DFT results

CSn [R-3m] / PBEsol+D3(BJ)+SOC / mean density of states in a window of roughly ±0.2 eV centred on EF 0.122 states/eV per atom
Co₃IrNi [Imm2], -2% (010) biaxial strain / DFT (r2SCAN) / mean density of states in a window of roughly ±0.4 eV centred on EF 1.041 states/eV per atom / largest local spin magnetic moment μ_spin 2.012 μ_B / elastic strain energy 5.406 meV per atom / mean biaxial stress (tension positive) -3.787 GPa
TaRuPd4 [F-43m] / SevenNet-0 (machine-learned potential) / enthalpy of formation 0.07 eV per atom
Pt₇Sc [Fm-3m] / DFT (r2SCAN) / V/N 15.6 Å³/atom
Hg₄STe₃ [P-43m] / SOGGA11-X / computed bandgap energy 1.32 eV
GeMn₂Rh₃ [P-3m1], at 6 GPa / PBEsol+DMFT / computed bandgap energy 0.00 eV
CdPb₄S₃Se₂ [R3m], -0.75% (11-20) biaxial strain / SevenNet-l3i5 (machine-learned potential) / elastic strain energy 0.629 meV per atom / mean biaxial stress (tension positive) -0.509 GPa
Ga₂InN₅Sc₂ [I4mm] / PET-OMAD-S (machine-learned potential) / enthalpy of formation -0.83 eV per atom
In2F3 [C2/m] / SevenNet-l3i5 (machine-learned potential) (remark: without LO-TO splitting) / highest Γ-point phonon frequency 334 cm^-1
AgCu₃In₂ [Amm2] / DFT (PBEsol) / computed bandgap energy 0.00 eV
Fe3GaN [Cmcm], +1.5% biaxial strain in the (001) plane / hybrid DFT (HSE06) / total magnetic moment per atom 1.92 μ_B/atom
GaGeSb [P-3m1] / vdW-DF2 / mean density of states in a window of roughly ±0.2 eV centred on EF 0.161 states/eV per atom
AlIn2Se3 [P1], +3.6% uniaxial strain along [010], other dimensions held / sX-LDA / computed bandgap energy 1.14 eV
In₇Te [Fm-3m], uniaxial strain ε = +1.6% along [111] / hybrid DFT (HSE06) / elastic strain energy 0.068 meV per atom / stress along the uniaxial loading direction (positive for tension) 0.294 GPa
Ag₃MnZn₄ [P4/mmm] / MACE-MPA-0 (machine-learned potential) / c44 47.88 GPa / ν (Hill average) 0.344 / vL (polycrystal) 3.749 km/s / polycrystalline transverse sound velocity 1.829 km/s / ΘD (elastic) 245.4 K
Ce3ZnN [P4/mmm] / DFT (PBEsol) / V/N 20.3 Å³/atom
At₂ClLa [R3m] / PET-MAD-S 1.6+D3(BJ) (machine-learned potential) / c44 6.57 GPa / ν (Hill average) 0.272
IrO₈SbTl₂ [Cmmm] / LAK / largest local spin magnetic moment μ_spin 1.228 μ_B
AgBrGa₂S₃ [Cm] / DFT-LDA (remark: doubtful: it includes the strain energy of another functional's geometry) / enthalpy of formation -0.70 eV per atom
Al₅CoCu₄ [P4/mmm] / PBEsol+DMFT / largest persistent d-electron local moment in the paramagnet 0.292 μ_B / instantaneous d-shell moment (maximum over sites) 1.321 μ_B / quasiparticle mass renormalization 1.264
fcc Fe [Fm-3m] / DFT (PBEsol) / total magnetic moment per atom 0.45 μ_B/atom; vs measured: Fe (fcc, Fm-3m): saturation moment per atom 2.5 μB (film, metastable fcc, epitaxial, high-spin, lattice constant 3.65 A)
ScNaS2O8 [C2/m] / PBEsol+U (remark: doubtful) / average electron effective mass 2.44 m_0
Mn₃Pd₄ [C2/m] / BEEF-vdW (remark: not the ground state) / computed bandgap energy 0.00 eV
CoMnSi [P-62m] / hybrid DFT (HSE06) / total magnetic moment per atom 1.39 μ_B/atom
Li₃MgPd₁₈Re₂ [I4mm] / SevenNet-0 (machine-learned potential) / enthalpy of formation -0.20 eV per atom
Ba4CaTe5 [R-3m], -1.5% biaxial strain in the (0001) plane / PET-OMat-S (machine-learned potential) / elastic strain energy 2.791 meV per atom / mean biaxial stress (tension positive) -0.729 GPa
S₄SnV [I-4] / DFT (PBEsol) / V/N 24.8 Å³/atom
Fe₃Ga₂Si₄ [Cmcm], using the Fe₃Al₂Si₄ cell parameters / DFT (r2SCAN) / mean nearest-neighbor separation 2.354 Å / average of the 11 shortest interatomic distances from the Ga site 2.618 Å
BaFeNiP2 [F222] / PBEsol+DMFT / largest persistent d-electron local moment in the paramagnet 0.679 μ_B / instantaneous d-shell moment (maximum over sites) 1.832 μ_B / quasiparticle mass renormalization 1.560
C8H6Te2 [P21/c], at 1 GPa / PBE0-1/3 / computed bandgap energy 3.75 eV
TiPt3 [Pmmn] / MACE-MPA-0 (machine-learned potential) / V/N 15.4 Å³/atom; vs measured: TiPt3 (P-3m1): volume 14.61 Å³/atom (diffraction)
CaHgKSb [P-43m] / DFT (r2SCAN) / bulk elastic modulus 27 GPa